Computed values

V2Pd (Cmcm)
functional: PET-OMAD-S (machine-learned potential)
mean atomic volume: 13.4 A^3/atom

CsCl-type barium oxide
functional: HISS+SOC
effective mass of electrons: 0.44 m_0
lab value: BaO (phase not stated): electron mass 0.59 m_e (600 K, Hall mobility)

ZnY2Pd3 (P4/mmm)
functional: LDA
remark: doubtful: the k-mesh, or the interpolation on it, may be too coarse
density of states within about 0.2 eV of the Fermi energy: 0.486 states/eV per atom

Pb4SnSe5 (R-3m)
functional: HSE06
computed electronic band gap: 0.52 eV

YAgTe2 (P-3m1, No. 164)
functional: AM05
GH: 22.75 GPa
polycrystalline Young's modulus (Hill): 60.20 GPa
C11: 87.55 GPa
C12: 39.27 GPa
C13: 40.56 GPa

VCr7 (I4/mmm, No. 139), at 4 GPa
functional: PBEsol
mean atomic volume: 11.2 A^3/atom

C4MnNSe5 (C2/c)
functional: HLE16
hole eff. mass (directional harmonic avg.): 2.268 m_0

LaAlF6 (Fm-3m, No. 225), -2% uniaxial strain along [110]
functional: PBEsol
remark: doubtful
hole eff. mass (directional harmonic avg.): 5.597 m_0

Ta2RuCo3Ni2 (Cmmm)
functional: HSE06
density of states within about 0.2 eV of the Fermi energy: 0.323 states/eV per atom
spin polarization near the Fermi level: -1.45 %
largest atomic spin magnetic moment: 1.730 Bohr magnetons

Te4As3PSe2 (Cm, No. 8)
functional: MN12-SX
computed electronic band gap: 0.71 eV

La2SnN2Se2 (I4/mmm)
functional: PBEsol
effective mass of electrons: 0.12 m_0

Cd5SSe3Te (I4mm)
functional: MACE-MPA-0 (machine-learned potential)
ΔEf: -0.43 eV atom⁻¹

NbWSe4 (Pm, No. 6)
functional: r²SCAN
density of states within about 0.2 eV of the Fermi energy: 0.444 states/eV per atom

InGa4PAs4 (R3m), at 4 GPa
functional: PBEsol
hole eff. mass (directional harmonic avg.): 0.122 m_0

calcium metaborate (Cccm, No. 66)
functional: PBEsol
frequency of the lowest Γ-point optical mode (negative values denote imaginary frequencies): 114.4 1/cm
average electronic part of the relative permittivity: 3.003
n∞ (orientational average): 1.733

C8H7NO2 (P2_1, No. 4), at 1 GPa
functional: r2SCAN+D3(BJ)
computed smallest valence-to-conduction band gap at the same k-point: 2.859 eV

GeSi5 (P-3m1, No. 164), +1% uniaxial strain along [0001]
functional: GLLB-SC
computed smallest valence-to-conduction band gap at the same k-point: 1.520 eV

Ag2AlGaSe4 (I-4, No. 82), -1.6% biaxial strain in the (001) plane
functional: r²SCAN
strain perpendicular to the (001) plane: 2.337 %

NpB2C (R-3m, No. 166)
functional: HSE06
density of states within about 0.4 eV of the Fermi energy: 0.210 states/eV per atom
spin polarization near the Fermi level: 34.73 %
largest atomic spin magnetic moment: 3.109 Bohr magnetons
lab value: ordered moment 0.3 μB (for Np, 4 K, 237Np Mössbauer spectroscopy)

Ti2W5 (Fmmm, No. 69), -0.75% biaxial strain in the (001) plane
functional: EAM (force field)
mean atomic volume: 16.2 A^3/atom

Ba3ScPt4 (P4/mmm, No. 123)
functional: PBEsol
ΔEf: -0.72 eV atom⁻¹

KC2N2I (C2/m), -1% uniaxial strain along [010]
functional: mBEEF
computed smallest valence-to-conduction band gap at the same k-point: 5.314 eV

Ca4CdSn2 (R-3m, No. 166), at 8 GPa
functional: r²SCAN
mean atomic volume: 26.6 A^3/atom

Zr3Fe2Rh (P4/mmm, No. 123)
functional: PBEsol
density of states within about 0.2 eV of the Fermi energy: 0.631 states/eV per atom
spin polarization near the Fermi level: 43.91 %
largest atomic spin magnetic moment: 0.776 Bohr magnetons
magnetocrystalline anisotropy energy (positive for an easy axis): -0.005 meV/atom
uniaxial magnetocrystalline anisotropy constant Ku (positive for easy axis): -0.050 MJ/m³
orbital magnetic moment of the most magnetic element: 0.017 Bohr magnetons

CsSrBiBr6 (P-31c)
functional: PET-MAD-S 1.6 (machine-learned potential)
GH: 2.97 GPa
polycrystalline Young's modulus (Hill): 8.08 GPa
C11: 19.92 GPa
C12: 13.82 GPa
C13: 8.88 GPa
C33: 7.33 GPa

BaCa3O4 (Pm-3m, No. 221)
functional: RPA@r2SCAN
ΔEf: -2.95 eV atom⁻¹

LaPdSi2 (Cmcm, No. 63), +0.75% biaxial strain in the (001) plane
functional: r²SCAN
maximum distance from Si to its first-shell neighbors: 2.489 Å
strain perpendicular to the (001) plane: -0.658 %

In2AlP2As (P3m1, No. 156), +0.8% biaxial strain in the (0001) plane
functional: PBEsol
mean atomic volume: 24.8 A^3/atom

Au5Sn (R32, No. 155), +3% biaxial strain in the (0001) plane
functional: WC
remark: doubtful: the k-mesh, or the interpolation on it, may be too coarse
density of states within about 0.2 eV of the Fermi energy: 0.344 states/eV per atom

SrTlB2O6 (R-3, No. 148)
functional: PBEsol
density of states within about 0.2 eV of the Fermi energy: 0.483 states/eV per atom

antifluorite dimagnesium carbide
functional: HSE06
mean atomic volume: 13.2 A^3/atom

Sc6Ag2Ga3Sn (I4mm, No. 107)
functional: MACE-MPA-0 (machine-learned potential)
C44: 43.46 GPa
isotropic Poisson ratio (VRH): 0.356
polycrystalline P-wave velocity: 4.160 km/s
transverse wave speed cT in a polycrystalline solid: 1.967 km/s
Debye temperature from elastic wave velocities: 242.8 K